DFT results

orthorhombic ordered Sn0.5Ge0.5O2 (Pmn21, no. 31), (010) surface plane, 9.3-Å-thick slab / HSE06@PBE / IP 9.48 eV
MgZn4S5 (R3m), (11-20) surface, 7.8 Å film / HSEsol / IP 6.90 eV
SnGeSi4 (Imm2), (010) surface, 12.0 Å film, hydrogen-capped / HSE06@PBE / IP 4.40 eV
hexagonal H4NF (P63mc, no. 186), (10-10) surface plane, 3.8-Å-thick slab / GGA-PBEsol / IP 6.46 eV
SnGeS4, sheet / HSE03 / IP 6.94 eV
Sn2GeSiO8 (Cmm2), (100) surface, 9.6 Å film / GGA-PBEsol / IP 7.05 eV
orthorhombic ordered Ga0.2Al0.8As (Imm2, no. 44), (100) surface plane, 8.0-Å-thick slab / HSE06@PBE / IP 5.69 eV
monoclinic SnPt2S6 (C2/m, no. 12), sheet, 1 ML / rev-vdW-DF2 / IP 6.30 eV
rhombohedral AgHF2 (R-3m, no. 166), (11-20) surface plane, 3.7-Å-thick slab / GGA-PBEsol / IP 6.46 eV
beta-Ga2O3, (001) surface plane, 11.4-Å-thick slab / HSE06@PBE / IP 8.18 eV
WSeTe, sheet / rev-vdW-DF2 (remark: doubtful) / IP 5.55 eV
HfSe2, sheet / GGA-PBEsol / IP 5.47 eV
α-GeSe (Pnma, no. 62), sheet, 4 layers thick / DFT-LDA / IP 4.77 eV; vs lab value: GeSe (orthorhombic (GeS-type, Pnma)): ionisation energy = 5.47 eV (photoemission)
SnBiSbTe4 (R-3m), sheet, 2 layers / HSE / IP 5.05 eV
InTe, sheet / HSE06+D3(BJ) / IP 5.80 eV
monoclinic GdGaO3 (C2/m, no. 12), (001) surface plane, 11.6-Å-thick slab / GGA-PBEsol / IP 6.52 eV
2H-SiC (P63mc, no. 186), (10-10) surface plane, film thickness: 8.0 Å, termination: H / GGA-PBEsol / IP 4.98 eV
TiO2-II (Pbcn), (100) surface, 4.6 Å film / revPBE / IP 7.78 eV; vs lab value: TiO2 (anatase, I41/amd): ionisation energy = 7.3 eV (valence band maximum relative to vacuum)
villiaumite (NaF), (001) surface plane, 9.4-Å-thick slab / rSCAN / IP 7.28 eV
trigonal ordered Ga0.75Al0.25As (P3m1, no. 156), (11-20) surface plane, 4.0-Å-thick slab / r²SCAN / IP 5.81 eV
orthorhombic ordered W0.5Mo0.5Se2 (Pmmn, no. 59), sheet, 2 layers thick / r2SCAN+rVV10 / IP 5.23 eV
orthorhombic CsCNO (Pnma, no. 62), (100) surface plane, 11.7-Å-thick slab / PBE+D4 / IP 5.77 eV
trigonal In2GaAs3 (P3m1, no. 156), (11-20) surface plane, 8.4-Å-thick slab / HSEsol / IP 5.40 eV
chalcopyrite AgGaS2 (I-42d, no. 122), (110) surface plane, 4.0-Å-thick slab / GGA-PBEsol / IP 6.33 eV
rhombohedral Sb2SeTe2 (R-3m, no. 166), sheet, 3 layers thick / r2SCAN+D4 (remark: doubtful) / IP 4.60 eV
cubic InAs (Pa-3, no. 205), (001) surface plane, 7.5-Å-thick slab / HSE03 (remark: doubtful: the cells may differ in a second way, such as a distortion that only some of them made, so their differences needn't come from the stated change) / IP 5.41 eV; vs lab value: InAs (F-43m): ionisation energy = 5.42 eV
BC8 Ge, (110) surface plane, film thickness: 4.9 Å, termination: H / GGA-PBEsol / IP 4.83 eV
hexagonal diamond Sn, (0001) surface plane, film thickness: 7.6 Å, termination: H / r²SCAN / IP 4.73 eV
rhombohedral ordered In0.6Ga0.4As0.6Sb0.4 (R3m, no. 160), (11-20) surface plane, 4.4-Å-thick slab / GGA-PBE / IP 5.04 eV
BeSnAs2 (R3m), (11-20) surface, 6.0 Å film / HSE / IP 5.42 eV
AlN (F-43m), (110) surface, 9.3 Å film / r²SCAN / IP 5.84 eV; vs lab value: AlN (P63mc): ionisation energy = 9.5 eV (air-exposed epitaxial film, unchanged after sputter and anneal, synchrotron ARUPS)
GaTe, neutral Te vacancy (V_{Te}) in a sheet, periodic cell with 36 atoms / GGA-PBE (remark: doubtful) / IP 5.04 eV